DFT results

When CMo2N4Ta3 in P3m1 is calculated with HSE06, the theoretical band gap is 0.00 eV.
We ran HSE06 on C2MoW in P-6m2 (in the NbMoC2 lattice) and found that its theoretical band gap is 0.00 eV. In the lab, unstrained C2MoW (hexagonal, P-6m2) shows a band gap of 0 eV (a metal, no gap).
We ran mBEEF on GeNi6Sc4Si in P-3m1 (+1.6% strain applied along the [11-20] axis) and found that its theoretical band gap is 0.00 eV.
When Y2Mn3CoPb4 in P-4m2 is calculated with PBEsol+DMFT (remark: not the ground state), the theoretical band gap is 0.00 eV.
We ran M06-2X on AlBiTe in Pnma and found that its theoretical band gap is 3.26 eV.
We ran PBEsol on Pb4SSnTe4 in I4/mmm and found that its theoretical band gap is 0.21 eV.
We ran DD-r2SCANH on K2NbO6Ta in Cm (+2% strain applied along the [001] axis) and found that its theoretical band gap is 4.03 eV. Experimentally, unstrained KTa0.5Nb0.5O3 (alloy) has a band gap of 3.6 eV.
We ran PBEsol0 on GeTe2 in P41212 and found that its theoretical band gap is 1.71 eV. Measurements on GeTe2 (phase not stated) find an optical gap of 0.82 eV (film, annealed at 100 °C, partly crystallised, Tauc plot).
When CaLa2O4 in Fd-3m (on the lattice of CaY2O4) is calculated with HSE06, the theoretical band gap is 5.12 eV.
When CuNaS in Cmcm is calculated with HSE06, the theoretical band gap is 1.52 eV.
When rock salt CNb in Fm-3m ([110], [001] shear strain component = +1.12%) is calculated with HSE06, the theoretical band gap is 0.00 eV. In experiments on unstrained CNb (Fm-3m), the band gap is 0 eV (a metal, no gap).
When As4Ga3In4Sb3 in R3m (at 4 gigapascals) is calculated with HSE06, the theoretical band gap is 0.79 eV.
When Al3In2As2Sb3 in Cm is calculated with TASK, the theoretical band gap is 1.61 eV.
When GeN4Sc2Zn in I-42m (in the ZnGa2GeN4 lattice) is calculated with LDA, the theoretical band gap is 2.61 eV.
We ran HSE06 on CIn2Ta2 in R-3m (in the Zr2In2C lattice) and found that its theoretical band gap is 0.00 eV.
When C18H8N4S2 in C2/m is calculated with PBE0, the theoretical band gap is 2.27 eV.
When h-PRuZr in P-62m (biaxially strained by +1% in the (11-20) plane) is calculated with r2SCAN, the theoretical band gap is 0.00 eV. Experimentally, unstrained PRuZr (P-62m) has a band gap of 0 eV (a metal, no gap).
We ran DD-r2SCANH on BrCsO6Pd in P312 (biaxially strained by +1.5% in the (11-20) plane) and found that its theoretical band gap is 3.83 eV.
We ran r2SCAN on GeSi2 in Cmcm and found that its theoretical band gap is 0.00 eV.
We ran r2SCAN on CoCuIn8Ni2 in P422 and found that its theoretical band gap is 0.00 eV.
We ran PBEsol on BiCsSSe in R3m and found that its theoretical band gap is 1.13 eV.
When CS2 in P42/mnm (at 1.5 gigapascals) is calculated with r2SCAN0, the theoretical band gap is 4.10 eV.
When Mg2SSe3Zn2 in P3m1 is calculated with PBEsol, the theoretical band gap is 1.70 eV.
When PbSnTeSe in Pmm2 is calculated with HSE06, the theoretical band gap is 0.27 eV.